DFT results

Within PET-OMat-S (machine-learned potential), KAuS [Cmcm, no. 63] (remark: doubtful: it relaxed to a cell whose proportions differ from the given one's by over 8%) is found to have an average volume per atom of 30.0 Å³/atom. When KAuS (Cmcm) is measured, the volume is 26.89 Å³/atom (diffraction).
Ge2Si3C2 [R3m, no. 160] was studied in r²SCAN (remark: without LO-TO splitting), where its highest optical phonon frequency at Γ equals 775 1/cm.
Within GGA-PBEsol, In3GaAl2As6 [P-4m2] is found to have an incompressibility of 63 GPa.
Within N12, CuGaI4 [I-4, no. 82] (remark: doubtful: it relaxed to a cell whose proportions differ from the given one's by over 8%) is found to have a formation energy of -0.44 eV/atom.
ZrMo5 [P4/mmm, no. 123] was studied in PET-OMat-S (machine-learned potential) (remark: without LO-TO splitting), where its highest optical phonon frequency at Γ equals 251 1/cm.
Within PBEsol+D3(BJ), NaBaAs [F-43m, no. 216] is found to have a calculated smallest valence-to-conduction band gap at the same k-point of 1.549 eV.
ScZnIn2 [P4/mmm, no. 123] was studied in PET-OMAD-S (machine-learned potential), where its formation energy equals -0.36 eV/atom.
Mg3CdO4 [Pmmm, no. 47] (+1.5% uniaxial strain along [100]) was studied in GGA-PBEsol, where its average volume per atom equals 10.5 Å³/atom.
Within GGA-PBEsol, CsBeAs [P63/mmc, no. 194] (remark: doubtful) is found to have a one-third of the trace of the high-frequency dielectric tensor of 8.390 and a zero-frequency electronic refractive index (directional average) of 2.897.
chalcopyrite cadmium germanium phosphide (-2% biaxial strain in the (110) plane) was studied in HISS, where its min. optical phonon freq. at Γ (imag. as negative) equals 70.24 1/cm.
ScTaO4 (scandium tantalate) [I-4m2, no. 119] was studied in SCAN+rVV10, where its formation energy equals -3.51 eV/atom.
Within GGA-PBEsol, CdB2C2 [Pnnm] is found to have a DOS near E_F (about ±0.4 eV) of 0.106 states/eV per atom and a highest Γ-point phonon frequency of the simulation cell of 1114 1/cm.
Within HSE, Na3RbAg2Bi2 [Pm, no. 6] is found to have an average volume per atom of 31.4 Å³/atom.
Pb3Zn2Te5 [I-4m2, no. 119] was studied in r2SCAN+rVV10, where its electron effective mass m* equals 1.13 m₀.
Within HSE12s, BaTa2O6 [P-31m] is found to have a min. optical phonon freq. at Γ (imag. as negative) of 46.31 1/cm.
Zn2Sn2AsSb3 [C2, no. 5] was studied in DFT-LDA, where its average volume per atom equals 28.8 Å³/atom.
Sr2Lu2Cu2Se3S3 [Cm, no. 8] (-1.5% uniaxial strain along [010]) was studied in r2SCAN+SOC, where its calculated smallest valence-to-conduction band gap at the same k-point equals 1.498 eV.
Within PET-OMat-S (machine-learned potential), RuZn2Al6 [P-62m, no. 189] is found to have a single-crystal elastic constant C44 of 17.36 GPa, a polycrystalline Poisson's ratio ν (Hill average) of 0.342, a polycrystalline longitudinal sound velocity of 5.444 km s⁻¹, a speed of sound (shear waves, polycrystal) of 2.666 km s⁻¹ and a Debye temperature from elastic wave velocities of 356.6 K.
Within HSE, Ba4Au2AsP [P2/m, no. 10] is found to have a calculated smallest valence-to-conduction band gap at the same k-point of 1.186 eV.
Within r²SCAN, Hf2NbC2N [I4mm, no. 107] is found to have a ρλ along the c-axis of 19.96 10⁻¹⁶ Ω m².
Al2Se5 [I4/m, no. 87] (-1% uniaxial strain along [100]) was studied in r²SCAN, where its ε_s equals 22.4.
Sc2ZrN2 [R-3m, no. 166] was studied in HSE06+D3(BJ), where its calculated E_gap equals 0.00 eV.
Sc2TeS [P63/mmc, no. 194] (-1.2% biaxial strain in the (0001) plane) was studied in GGA-PBEsol, where its intrinsic resistivity at 300 K equals 23.5 μΩ-cm.
InGa2AlAs4 [R3m] (on the lattice of InGa2AlP4) was studied in HSE, where its calculated smallest valence-to-conduction band gap at the same k-point equals 1.734 eV.
LaZn [Imma] was studied in optB88-vdW, where its average volume per atom equals 26.2 Å³/atom. Measurements on LaZn (Pm-3m) find a volume of 26.37 Å³/atom (diffraction).
Within GGA-PBEsol, B7NP6 [I-4m2, no. 119] is found to have an incompressibility of 183 GPa.
TaNiCuAl [F-43m, no. 216] was studied in SCAN, where its average volume per atom equals 13.2 Å³/atom.
Pt3S8 [R-3, no. 148] was studied in vdW-DF2, where its average volume per atom equals 20.6 Å³/atom.
YCuIn [C2/m, no. 12] was studied in r²SCAN, where its formation energy equals -0.46 eV/atom.
rutile tin dioxide [P42/mnm, no. 136] (+3.6% biaxial strain in the (110) plane) was studied in r²SCAN, where its min. optical phonon freq. at Γ (imag. as negative) equals 143.2 1/cm, its average lattice thermal conductivity at 300 K equals 25.49 W/mK, its lattice thermal conductivity κ_⊥ (normal to c) at 300 K equals 22.73 W/mK, its κ_L,c(300 K) equals 31.03 W/mK and its isotopically pure lattice thermal conductivity κ_pure at 300 K, averaged over x, y and z equals 26.39 W/mK. In experiments on unstrained SnO2 (P42/mnm), the thermal conductivity is 0.311 W/(cm K) (ceramic, 315 K, 98 wt% SnO2, bulk density 6.5 g/cm3). In experiments on unstrained SnO2 (rutile, P42/mnm), the thermal conductivity is 55 W/(m K) (in the basal plane). In experiments on unstrained SnO2 (tetragonal, P42/mnm), the thermal conductivity is 51.4 W/(m K) (single crystal, along c, 298 K, laser flash).
LiVTe2 [P63/mmc, no. 194] (-1% biaxial strain in the (0001) plane) was studied in HSE, where its min. optical phonon freq. at Γ (imag. as negative) equals 35.43 1/cm.
Within SevenNet-l3i5 (machine-learned potential), In3AlAs2Sb2 [Cmm2, no. 35] (+0.5% uniaxial strain along [010]) is found to have a strain energy of 0.122 meV atom⁻¹ and a uniaxial stress σ (positive in tension) of 0.255 GPa.